First-principles data

- Ba2BiAsO6 (space group No. 148), lattice fixed to that of Ba2BiSbO6: r²SCAN (remark: doubtful) bulk modulus 94 GPa
- VMnCoNi (space group No. 47): SevenNet-0 (machine-learned potential) (remark: doubtful: it relaxed to a cell whose proportions differ from the given one's by over 8%) bulk modulus 128 GPa
- NaBaLaBr6 (space group No. 143): PET-MAD-S 1.6 (machine-learned potential) bulk modulus 31 GPa
- PbGeAs2 (space group No. 43): PET-OMat-S (machine-learned potential) (remark: doubtful: it relaxed to a cell whose proportions differ from the given one's by over 8%) bulk modulus 39 GPa
- ScAgO2 (space group P63/mmc), on the lattice of LuAgO2: PET-MAD-S 1.6 (machine-learned potential) bulk modulus 78 GPa
- MgSb2 (space group No. 64): GGA-PBEsol bulk modulus 45 GPa
- Ti5CrMn6 (space group No. 71): MACE-MPA-0 (machine-learned potential) bulk modulus 175 GPa
- Mg3Zn3Se4Te2 (space group No. 156): PET-OMAD-S (machine-learned potential) bulk modulus 48 GPa
- Al2SeS (space group No. 11), lattice fixed to that of Ga2SeS: r2SCAN+D3(BJ) (remark: doubtful) bulk modulus 37 GPa
- Zr3TaIn2C2 (space group No. 156): SevenNet-l3i5 (machine-learned potential) bulk modulus 120 GPa
- Fe2Ni9Sn (space group No. 123): MACE-MPA-0 (machine-learned potential) bulk modulus 193 GPa
- rock-salt GaTe (space group No. 225): PET-MAD-S 1.6 (machine-learned potential) bulk modulus 55 GPa; vs experimental value: GaTe (C2/m): bulk modulus = 30 GPa (lattice constants under pressure)
- Ti3B2O (space group No. 15): SevenNet-0 (machine-learned potential) bulk modulus 213 GPa
- Cd3BeSe4 (space group No. 160): r²SCAN bulk modulus 54 GPa
- Ti3Ru5Al2 (space group P4/mmm): SevenNet-0 (machine-learned potential) bulk modulus 214 GPa
- Sc5RhCu4 (space group P4/mmm): PET-OMAD-S (machine-learned potential) bulk modulus 98 GPa
- SbSeCl (space group No. 186): MACE-MPA-0+D3(BJ) (machine-learned potential) bulk modulus 19 GPa
- CaLaGaGe (space group No. 38), lattice fixed to that of CaLaGaSi: PET-OMat-S (machine-learned potential) bulk modulus 55 GPa
- InTaNi2 (space group No. 123): PET-OMat-S (machine-learned potential) bulk modulus 142 GPa
- Mg4La4BiAs3O2 (space group No. 38): GGA-PBEsol bulk modulus 79 GPa
- FeBi6O12 (space group R-3): CHGNet 0.3.0 (machine-learned potential) bulk modulus 30 GPa
- RbZn4P3 (space group No. 166), lattice fixed to that of KZn4P3: MACE-MPA-0 (machine-learned potential) bulk modulus 51 GPa
- V7Fe (space group No. 139): GGA-PBEsol bulk modulus 213 GPa
- Ga3Al5N7As (space group No. 160): MACE-MPA-0 (machine-learned potential) bulk modulus 154 GPa